Computed values

VW2CN2 (C2), pressure: 15 GPa by PET-OMAD-S (machine-learned potential) → lowest zone-center optical phonon frequency (negative if imaginary) 229.4 cm-1
Cd5MgS4Se2 (Pmm2) by LDA → m_e* 0.11 m0
NaLi2TlI4 (Cmmm) by r2SCAN → mean clamped-ion dielectric constant 3.913, n_∞ (orientational average) 1.978
NiPbF6 (R-3) by HSE06 → E_f -2.15 eV per atom
MgLaGe2 (P4/mmm) by optB88-vdW → E_f -0.50 eV per atom
Ce2N2S (P-3m1), using the Ce2N2Se cell parameters by DD-RSH-CAM → calculated min. direct gap 2.357 eV
gamma-MgH2 (Pbcn), started as Pbcn by LMBJ → calculated bandgap 5.62 eV
La2CuZnAl6 (P4mm) by PBEsol (remark: without LO-TO splitting) → highest-frequency Γ mode without LO–TO splitting 347 cm-1
Ga7As4Sb3 (R3m) by PBEsol → isotropic shear modulus μ (Hill approximation) 34.66 GPa, Young's modulus E in the Hill approximation 87.08 GPa, elastic stiffness coefficient c11 109.4 GPa, elastic stiffness coefficient c12 37.96 GPa, elastic stiffness coefficient c13 29.80 GPa, elastic stiffness coefficient c33 121.6 GPa
Sc2TiB6 (P6/mmm) by LDA → density of states N(E) averaged over approximately E_F ± 0.2 eV 0.266 states/eV per atom
SrAl4S7 (C2/c), [010] axis strained uniaxially by +2% by r2SCAN → lowest zone-center optical phonon frequency (negative if imaginary) 42.72 cm-1, mean clamped-ion dielectric constant 4.100, n_∞ (orientational average) 2.025
Ca2LaY (P4mm) by r2SCAN (remark: doubtful) → electron-phonon resistivity at 300 K 177.6 micro-ohm cm
CuAlTe2 (I-42d), ε_biax = -0.8% in the (001) plane by r2SCAN → lowest zone-center optical phonon frequency (negative if imaginary) 60.99 cm-1
SiS2 (Pna21), ε_biax = +1.5% in the (001) plane by PBEsol (remark: without LO-TO splitting) → highest-frequency Γ mode without LO–TO splitting 559 cm-1 [lab value: unstrained SiS2 (bulk chain structure of edge-sharing tetrahedra, Ibam): highest zone-centre phonon = 630 cm⁻¹ (Raman)]
Fe2Zn3 (P-3m1) by r2SCAN → lowest zone-center optical phonon frequency (negative if imaginary) 45.90 cm-1
Cs2H2S (I4/mmm) by r2SCAN → E_f -0.75 eV per atom